NbMoGe4 (C2/m) / HSE06 / volume: 15 Å³ per atom
hexagonal VB2 / MS2 / volume: 8 Å³ per atom [experiment: volume = 7.82 Å³/atom (diffraction)]
Sc2PdAg (Fm-3m) / TPSS / volume: 19 Å³ per atom
ZrPdSn (P63mc) / r²SCAN / volume: 20 Å³ per atom [experiment: ZrPdSn (F-43m): volume = 21.05 Å³/atom (diffraction)]
SnS2 (P21/c) / r2SCAN+rVV10 / volume: 27 Å³ per atom
B1 BaO, +1% biaxial strain in the (001) plane / r²SCAN / volume: 22 Å³ per atom
TaRuAs (F-43m) / LDA / volume: 17 Å³ per atom
Hf2PtSe3Te3 (Cm), -3% uniaxial strain along [010] / rVV10 / volume: 27 Å³ per atom
Y3Te2Se (P-3m1) / r²SCAN / volume: 27 Å³ per atom
VTiCN (R3m) / r²SCAN / volume: 9 Å³ per atom
CaNiSn (P4/nmm) / r²SCAN / volume: 22 Å³ per atom
KNa4CuO2Se (P4/mmm) / mBEEF / volume: 21 Å³ per atom
MgPt2Zn2Ga2 (R-3m) / r²SCAN / volume: 16 Å³ per atom
CsAgHgSe2 (I-4m2) / HSE06 / volume: 30 Å³ per atom
Ca2Pd3Ga (R-3m) / PBEsol / volume: 18 Å³ per atom
KNaSe (P4/nmm) / r2SCAN+D4 / volume: 29 Å³ per atom [experiment: KNaSe (Pnma): volume = 28.00 Å³/atom (diffraction)]
HfZrAu2Al2 (Amm2) / MACE-MPA-0 (machine-learned potential) (remark: doubtful: it relaxed to a cell whose proportions differ from the given one's by over 8%) / volume: 18 Å³ per atom
In5AlAs6 (P3m1), -0.75% uniaxial strain along [1-100] / PBEsol / volume: 27 Å³ per atom
4H-ZnS (P63mc), -2.4% uniaxial strain along [11-20] / LDA / volume: 19 Å³ per atom [experiment: unstrained ZnS (4-layer polytype, P63mc): volume = 19.81 Å³/atom (diffraction)]
GaAl4N2P3 (I-4m2) / PET-OMat-S (machine-learned potential) / volume: 16 Å³ per atom
W2Ti2Te5Se3 (Pm) / optB88-vdW / volume: 26 Å³ per atom
ideal beta-cristobalite GaPO4 / r²SCAN / volume: 19 Å³ per atom [experiment: GaPO4 (P3121): volume = 12.74 Å³/atom (293 K, diffraction)]
SrAuBi (P63/mmc) / LDA / volume: 28 Å³ per atom [experiment: volume = 28.80 Å³/atom (diffraction)]
K2Al2Se3Te (C2) / PBEsol / volume: 30 Å³ per atom
SiO2 (R32), at 5 GPa / non-SCC DFTB (tight binding) / volume: 14 Å³ per atom [experiment: SiO2 (P3121) at ambient pressure: volume = 12.62 Å³/atom (diffraction)]
TaRhPtPd (I-4m2) / SevenNet-0 (machine-learned potential) / volume: 16 Å³ per atom
GaSnIO6 (P312) / PBEsol / volume: 13 Å³ per atom
CuIn4AlTe8 (P-42m) / HISS+SOC / volume: 34 Å³ per atom
Ba2LaTaO6 (C2/m), at 5 GPa / HSE06 / volume: 16 Å³ per atom
VNi (P4/nmm) / r2SCAN+rVV10 / volume: 12 Å³ per atom
In2CF2 (P-3m1) / HSE06 / volume: 13 Å³ per atom
Cs2Rb2K3NaS4 (Fmm2) / LDA / volume: 31 Å³ per atom